formula	symmetry	system	functional	remark	mean atomic volume [Å³ per atom]	expt.
CH4 (methane)	No. 217	-	optB88-vdW	-	9.1	-
N2O6Zn	No. 205	[110] axis strained uniaxially by -0.8%	DFT-PBEsol	-	11.7	-
Ti2Ni7	C2/m	-	EAM (force field)	-	12.3	-
rhombohedral barium bismuth oxide	-	[0001] axis strained uniaxially by -3%	DFT (r2SCAN)	-	16.4	unstrained BaBiO3 (R-3): volume = 16.58 Å³/atom (diffraction)
stillwellite-type lead borophosphate	-	at 6 GPa	DFT-PBEsol	-	11.3	PbBPO5 (P3121) at ambient pressure: volume = 11.55 Å³/atom (diffraction)
In5N2P2Sb	R3m	at 2 GPa	DFT-PBEsol	-	22.0	-
Ir5Mo	No. 65	-	BEEF-vdW	-	14.8	-
L12-ordered AgCu3	-	-	OFR2	-	12.7	-
Al2MoO6	No. 162	-	hybrid DFT (HSE06)	-	9.2	-
α′-digallium trisulfide	No. 9	ε_biax = +2.4% in the (001) plane	PET-OMat-S (machine-learned potential)	-	23.8	unstrained Ga2S3 (Cc): volume = 21.34 Å³/atom (294 K, diffraction)
AsB4NP2	No. 156	-	optPBE-vdW	-	11.0	-
CrCu3La2P4	No. 115	-	MACE-MPA-0 (machine-learned potential)	-	17.1	-
AgIn5Y6	No. 65	-	PET-MAD-S 1.6 (machine-learned potential)	-	26.1	-
C30H36Br2N2O4	No. 2	-	DFT (LDA)	-	8.5	volume = 9.52 Å³/atom (153 K, diffraction)
AlN6W5	No. 156	-	DFT-PBEsol	-	11.4	-
Ba2SrLu4O9	R32	at 15 GPa	DFT (r2SCAN)	-	14.5	-
AgAl6Co6Ni2	No. 69	-	DFT-PBEsol	-	11.9	-
CTaTi2	No. 194	-	PET-MAD-S 1.6 (machine-learned potential)	-	14.3	-
C14H16Cl2N2O6	No. 2	-	HSE06+D3	doubtful: it relaxed to a cell whose proportions differ from the given one's by over 8%	9.9	volume = 9.91 Å³/atom (180 K, diffraction)
Ga2Nb3	No. 127	-	DFT-PBEsol	-	16.4	volume = 16.77 Å³/atom (diffraction)
C6HgN6Ni	No. 225	-	hybrid DFT (HSE06)	-	22.5	-
CrF6Ga	No. 147	-	DFT (r2SCAN)	-	11.5	-
CaIn2Sb	No. 123	-	rev-vdW-DF2	-	27.0	-
Mg3Rh4Ti	No. 123	-	PET-OMAD-S (machine-learned potential)	-	14.4	-
Ag2CdSSnTe3	No. 1	-	DFT-PBEsol	-	30.3	-
As4GeIn2Zn	No. 121	-	SG4	-	25.2	-
IrCoSi	P4/nmm	-	DFT (LDA)	-	11.9	-
scheelite-type barium tungsten oxide	-	-	PET-OMat-S (machine-learned potential)	-	17.7	-
Br3CsCu2	No. 63	-	DFT (LDA)	-	26.4	volume = 29.52 Å³/atom (diffraction)
Au3Cu3Pt2	No. 10	-	DFT-PBEsol	-	14.6	-
Ta5W2	No. 12	-	hybrid DFT (HSE06)	-	17.4	-
MnNi4P3Y2	No. 115	-	DFT-PBEsol	-	13.9	-